Simulation summary

Compound  Space group  Theory  Average volume per atom [Å³/atom]  experimental value
Cs2NiCuAs2  Pmc21  DFT (r2SCAN)  30.9  -
NiAs  I4/mmm  DFT (r2SCAN)  18.1  NiAs (P63/mmc): volume = 14.07 Å³/atom (diffraction)
TlIF6  R-3  vdW-DF-cx  17.7  -
In4SnGe3O14  R-3m  DFT (r2SCAN)  10.9  -